In0.375Ga0.625Sb/In0.125Al0.875Sb on In0.125Al0.875Sb(001) was studied in HSE06 + SOC, where its CBO (In0.125Al0.875Sb − In0.375Ga0.625Sb) equals 0.766 eV, its VBO (In0.375Ga0.625Sb − In0.125Al0.875Sb) equals 0.440 eV, its theoretical band gap of In0.375Ga0.625Sb equals 0.283 eV and its theoretical band gap of In0.125Al0.875Sb equals 1.49 eV.

Within r2SCAN+rVV10 with HSE06 band edges, silver(110) (Fm-3m)/potassium telluride (110) (Fm-3m), lattice match 2 (remark: this method failed a lab check: a barrier's change between two metals on one substrate) is found to have an Ec − EF at the interface of 1.04 eV and an EF − Ev at the interface of 1.74 eV.

Within DFT (PBEsol), orthorhombic Zr3Te [Amm2] is found to have a shear elastic modulus of 38 GPa and a modulus of elasticity of 102 GPa.

sodium chloride (110) (Fm-3m)/indium(I) iodide (111) (Cmcm) was studied in r2SCAN+rVV10 with HSE06 band edges, where its VBO (NaCl − InI) equals -3.44 eV and its CBO (NaCl − InI) equals 1.83 eV.

dinickel silicide (100) (Pnma)/zinc thioaluminate (100) (Fd-3m) was studied in r2SCAN+rVV10 with HSE06 band edges (remark: this method failed a lab check: a barrier's change between two metals on one substrate), where its Ec − EF at the interface equals 1.38 eV and its EF − Ev at the interface equals 2.03 eV.

ruthenium dioxide (100) (P4_2/mnm) on thorium dioxide (110) (Fm-3m) was studied in r2SCAN+rVV10 (remark: this method failed a lab check: work of separation), where its separation work equals 1.02 J/m².

Within r2SCAN+rVV10, scandium nitride (100) (Fm-3m) on AlGaN2(010) (Pmc2_1) [wurtzite (10-10)] is found to have a separation work of 1.22 J/m², a shortest interfacial contact distance of 2.13 Å and an interface dipole of -1.16 eV.

Within r2SCAN+rVV10, lanthanum monosulfide (100) (Fm-3m) on tantalum hemicarbide (01-11) (P-3m1) is found to have a separation work of 1.84 J/m², a shortest interfacial contact distance of 2.74 Å and a work function of LaS minus that of Ta2C of -2.57 eV.

Within r2SCAN+rVV10 with HSE06 band edges, silica(001) (P4_12_12)/HZO(001) (P-1) [baddeleyite (001)], lattice match 2 is found to have a VBO (SiO2 − HfZrO4) of -1.09 eV and a CBO (SiO2 − HfZrO4) of 1.10 eV.

Within DFT (r2SCAN), tetragonal Sr2GaSbO6 [I4/m] is found to have a theoretical band gap of 2.25 eV. In experiments on it, the band gap is 3.83 eV (B-site ordered tetragonal double perovskite, powder, 300 K, diffuse reflectance).

Within r2SCAN+rVV10, alumina(0001) (R-3c) on cadmium telluride (111)B (F-43m), lattice match 2 is found to have a separation work of 1.18 J/m², a shortest interfacial contact distance of 2.24 Å and an interface dipole of 0.819 eV.

tungsten(110) (Im-3m) on SrPd5(0001) (P6/mmm), lattice match 3 was studied in r2SCAN+rVV10, where its separation work equals 5.06 J/m², its shortest interfacial contact distance equals 2.55 Å and its work function of W minus that of SrPd5 equals -0.278 eV.